Calculated properties

r²SCAN+rVV10, averaged at 300 K predicts that RhTeCl in C2/m has a direction-averaged hole mass of 1.54 m_0.
r2SCAN gives Ba₂ZrTiO₆ in Fm-3m a ρ_calc of 6.16 g/cm^3, a ΔE vs. competing phases of 1 meV/atom and an energy of cohesion of 6.65 eV atom⁻¹.
r2SCAN gives CaNiPN in P4/nmm a ρph(300 K) along the best-conducting direction (r2SCAN) of 21.53 μΩ cm and a phonon-limited resistivity–density product at 300 K of 130.7 μΩ cm g/cm³.
r²SCAN+U gives TlNiO₃ perovskite in P2₁/c a magnetic moment of 0.20 μB/atom.
r2SCAN predicts that CaPt₂Si in P6₂22 has a ρ_calc of 9.86 g/cm^3, a ΔE vs. competing phases of 12 meV/atom, an energy of cohesion of 5.60 eV atom⁻¹ and an electronic density of states at the Fermi level N(EF) of 0.38 per eV per atom.
AMSET (r²SCAN's bands fitted to HSE06's, with spin-orbit coupling) predicts that CdZn₃S₄ in P-43m has an AMSET-predicted Seebeck coefficient α at nh = 10¹⁹ cm⁻³ and T = 300 K of 378 μV K⁻¹, a Fröhlich scattering rate for holes in the pristine material at 300 K of 79.9 per ps and a ratio of POP to total scattering rate for holes in the pristine crystal at T = 300 K of 83 %.
HSE06 gives RbCuZrTe₃ in Cmc2₁ a computed Eg (direct) of 0.71 eV, a ρ_calc of 5.45 g/cm^3 and a ΔE vs. competing phases of -39 meV/atom.
r²SCAN, with a core hole predicts that Tm₂Ir₃Al in P6₃/mmc (element: Al) has an average Al 2p3/2 binding energy (core-hole method) of 71.76 eV and a site-to-site spread in Al 2p3/2 binding energy (max − min) of 0.00 eV.
r²SCAN with spin-orbit coupling predicts that BaPb₂Sb₂As₂ in R-3m has an E_inv (r2SCAN, negative for inverted bands) of -0.45 eV.
rev-vdW-DF2 predicts that SnBr₂ in Pnma has a computed Eg (direct) of 2.70 eV. When it is measured, the band gap is 3.4 eV (powder, 300 K, diffuse reflectance).
r²SCAN+D4 predicts that ThH₂I₂ in P-3m1 has a magnetic moment of 0.00 μB/atom.
r²SCAN+rVV10, from the Fermi surface gives ThAl in Cmcm a ⟨ħω_p⟩ of 3.67 eV.
r²SCAN+D4 predicts that SbSiTe3 in R-3 has a computed Kane energy at the minimum direct band gap of 0.85 eV and a computed energy of the absorption threshold above the fundamental gap of 0.29 eV.
r²SCAN+rVV10 gives Rb₂SiF₆ in Fm-3m a mean refractive index change per unit pressure of 12.51 10⁻³ per GPa, a maximum stress-optic constant C of 2.39 per TPa, a maximum M2 (longitudinal acoustic mode) of 3.70 10⁻¹⁵ s³/kg and a maximum n⁷p²/(ρv) for Brillouin scattering of 53.0 10⁻⁹ m² s/kg.
r²SCAN+rVV10 gives Cd₂ZnTe₃ in Cc a ρ_calc of 5.77 g/cm^3, a ΔE vs. competing phases of 4 meV/atom and an energy of cohesion of 2.49 eV atom⁻¹.
a learned potential, which relaxed it where DFT didn't gives Mg4Ni2AlGe in I4/mcm a V (MLIP-relaxed) of 17.11 Å3/atom, a ΔEf (MLIP-only relaxation) of -0.228 eV atom⁻¹ and a distance to the convex hull for the structure optimised solely with a machine-learnt potential of 125 meV/atom.